Compound, Space group, Case, Theory, Remark, Result, measured
orthorhombic CdMg2Se3, "Cmc21, no. 36", temperature: 300, Boltzmann equation in the hybrid HSE06, -, "HSE06 lattice thermal conductivity κ_lat at 300 K, averaged over x, y and z 6.29 W/(m·K); lattice contribution to the thermal conductivity at 300 K, minimized over direction (Boltzmann equation, HSE06 hybrid functional) 5.73 W/(m·K); highest-to-lowest directional ratio of lattice thermal conductivity κl at 300 K obtained by solving the BTE with HSE06 1.25; average phonon linewidth-to-frequency ratio at 300 K from the Boltzmann transport equation with HSE06 1.00 %; wave-like tunneling fraction of κL at 300 K from the Boltzmann transport equation with HSE06 1.00 %", -
rock-salt ScSe, -, -, "phonons alone in r²SCAN, at 300 K", -, electron mean free path λ at 300 K (r2SCAN) 1.8 nm, -
orthorhombic SnTaTi2, "Cmcm, no. 63", -, DFT (r2SCAN), -, magnetic moment 0.00 μB per atom, -
tetragonal Ni2SmSb2, "P4/nmm, no. 129", -, r²SCAN+rVV10, -, atomic volume 19.2 Å^3/atom, -
rhombohedral Fe6ScGe4, "R-3m, no. 166", -, DFT (r2SCAN), -, largest site-resolved magnetic moment 2.71 μB; volume magnetization μ0M 0.00 T; absolute spin polarisation at the Fermi level 0.00 %; energy change from FM to the most stable non-FM ordering -20 meV per magnetic atom, -
rock-salt YAs, Fm-3m, -, DFT (r2SCAN), -, "300 K resistivity of 8-nm-wide square nanowires from r2SCAN, corrected for spin-orbit interaction where applicable 139.4 μΩ-cm; electron Drude lifetime τD at T = 300 K from r2SCAN, with spin–orbit correction if any 43.1 fs; phonon-limited resistivity at 77 K from the Ziman formula (r2SCAN, including any spin-orbit correction) 4.72 μΩ-cm; ħω_p (r²SCAN) 1.72 eV; temperature coefficient of the phonon-limited resistivity at 300 K (r2SCAN, with any spin-orbit correction) 0.372 % per K; resistivity along the most resistive direction divided by that along the least resistive (r²SCAN, any spin-orbit correction included) 1.00", -
orthorhombic SnIn2O4, "Ama2, no. 40", -, "HSE06, on the structure from r²SCAN, of the electrons alone, at long wavelengths", -, birefringence Δn calculated with HSE06 0.099; n_HSE06 2.003, -
Sr4SiP4, P-43n, -, r²SCAN+rVV10, -, magnetic moment 0.00 μB per atom, -
hexagonal Hg6LaCa, "P-6m2, no. 187", -, DFT (r2SCAN), -, enthalpy of formation -0.46 eV atom⁻¹, -
GaSb, I4/mmm, -, DFT (r2SCAN), -, modulus of rigidity (G) 23 GPa; tensile modulus 60 GPa, "GaSb (F-43m): Young's modulus 85 GPa (polycrystal, 298 K); GaSb (zincblende, F-43m): shear modulus 35.4 GPa (isotropic polycrystal average)"
monoclinic Bi4GdO8, "Cm, no. 8", -, DFT (r2SCAN), -, calculated density 8.75 g/cm3; E_hull (compound itself excluded from the hull) 111 meV/atom; atomisation energy per atom 4.38 eV atom⁻¹; electronic DOS g(EF) 0.05 per eV per atom, -
Mg(ClO4)2, P21/c, -, r²SCAN+rVV10, -, vertical energy gap from the conduction band edge to the next band up 1.30 eV; smallest separation ΔE_min to the next band for near-edge hole states 0.00 eV; hole effective mass in the lightest direction 3.77 m₀; hole effective mass in the heaviest direction 26.74 m₀; magnitude of the exchange splitting of the valence band edge 0.00 eV; VB1–VB2 splitting at the VBM 0.15 eV, -
Aurivillius-phase Ti4Bi4SrO15, "Cmc21, no. 36", -, r²SCAN+rVV10, -, modulus of rigidity (G) 61 GPa; tensile modulus 152 GPa, -
cubic NbYSr2O6, "Fm-3m, no. 225", -, DD-r²SCANH with spin-orbit coupling, -, theoretical bandgap 5.52 eV, "NbYSr2O6 (P21/c): band gap 3.9 eV (powder, diffuse reflectance)"
orthorhombic Nb5Ti, "Cmmm, no. 65", (151)-oriented surface, DFT (r2SCAN), -, surface energy γ 2.35 J m-2, -
MgIn5S8, F-43m, -, DFT (r2SCAN), -, compression modulus 66 GPa, -
rhombohedral TbLi3Te3, "R-3, no. 148", -, DFT (r2SCAN), -, atomic volume 27.9 Å^3/atom, -
orthorhombic ZnSr2S3, "Pnma, no. 62", -, DFT (r2SCAN), -, "κL along a at 300 K (BTE, r2SCAN) 1.66 W/(m·K); κL along b at 300 K (r2SCAN, phonon BTE) 3.01 W/(m·K); c-axis κ_lat at 300 K from first-principles Boltzmann transport (r²SCAN) 1.46 W/(m·K); mean free path above which phonons carry half of the heat at 300 K (Boltzmann transport, r²SCAN) 19.7 nm; isotopically pure average lattice thermal conductivity at 300 K (r2SCAN, BTE) 2.06 W/(m·K); four-phonon contribution to the total scattering rate of heat-carrying phonons at 300 K (BTE, r2SCAN) 7.0 %", -
monoclinic Sc5SeS5, "C2/m, no. 12", -, DFT (PBEsol), -, resistivity of a square wire of width 8 nm at 300 K 33.0 μΩ-cm, -
spinel Al2ZnS4, -, -, r²SCAN+rVV10, -, modulus of rigidity (G) 51 GPa; tensile modulus 130 GPa, -
BaSr2Au2, P21/m, (001) surface, DFT (r2SCAN), -, surface energy γ 0.49 J m-2, -
hexagonal Fe7Sc3B2, "P63/mmc, no. 194", -, "phonons alone in PBEsol, with the spins held in order, at 300 K", -, electron-phonon resistivity ρe-ph at T = 300 K 49.70 μΩ-cm; phonon-limited electron MFP at 300 K 3.4 nm, -
Li2CdGeS4, Pmn21, "temperature: 300, bands: hse06, carriers: holes, doping: 19", "strained cells' levels (r²SCAN, without spin-orbit coupling)", -, deformation potential E_def of the valence band 2.1 eV, -
orthorhombic Cu3PdLa2, "Fmmm, no. 69", -, linear response in r²SCAN, -, λ 0.60, -
orthorhombic TaFeBa4O8, "Cmmm, no. 65", -, r²SCAN+U, -, "r2SCAN+U BTE phonon MFP at 50% thermal conductivity accumulation at 300 K 41.3 nm; Γ_4ph/Γ_total of heat-carrying phonons at 300 K (r2SCAN+U, BTE) 7.0 %", -
Ca2As, R-3m, -, rev-vdW-DF2, -, calculated density 2.44 g/cm3; E_hull (compound itself excluded from the hull) 171 meV/atom; electronic DOS g(EF) 0.93 per eV per atom, -
spinel ZnGa2O4, Fd-3m, -, "r²SCAN, quasi-harmonic to first order", -, mean linear thermal expansion coefficient at 300 K from r2SCAN 6.7 ppm/K; r2SCAN average linear TEC in the range 300–1000 K 8.3 ppm/K; mode-averaged Grüneisen parameter at 300 K calculated with the r²SCAN functional 1.28; thermal pressure coefficient αK_T at 300 K calculated with r²SCAN 3.86 MPa/K, -
orthorhombic Sr3GeBr2, "Immm, no. 71", -, DFT (r2SCAN), -, "κL along a at 300 K (BTE, r2SCAN) 1.36 W/(m·K); κL along b at 300 K (r2SCAN, phonon BTE) 2.21 W/(m·K); c-axis κ_lat at 300 K from first-principles Boltzmann transport (r²SCAN) 0.63 W/(m·K); mean free path above which phonons carry half of the heat at 300 K (Boltzmann transport, r²SCAN) 11.2 nm; isotopically pure average lattice thermal conductivity at 300 K (r2SCAN, BTE) 1.42 W/(m·K); four-phonon contribution to the total scattering rate of heat-carrying phonons at 300 K (BTE, r2SCAN) 28.4 %", -
cubic RhSbS, "P213, no. 198", -, r²SCAN+rVV10, -, calculated density 7.71 g/cm3; E_hull (compound itself excluded from the hull) -135 meV/atom; atomisation energy per atom 4.59 eV atom⁻¹, "density 7.79 g/cm³ (pyrite type, 298 K, ordered, X-ray density)"
anticotunnite Cs2Se, -, (102)-oriented surface, r²SCAN+rVV10, -, surface energy γ 0.31 J m-2, -
tetragonal Zr2Hf2O, "P4/mmm, no. 123", (111)-oriented surface, DFT (r2SCAN), -, surface energy γ 1.88 J m-2, -
cubic DySrBaSbO6, "F-43m, no. 216", -, hybrid DFT (HSE06), 4f levels left out, theoretical bandgap 5.52 eV, -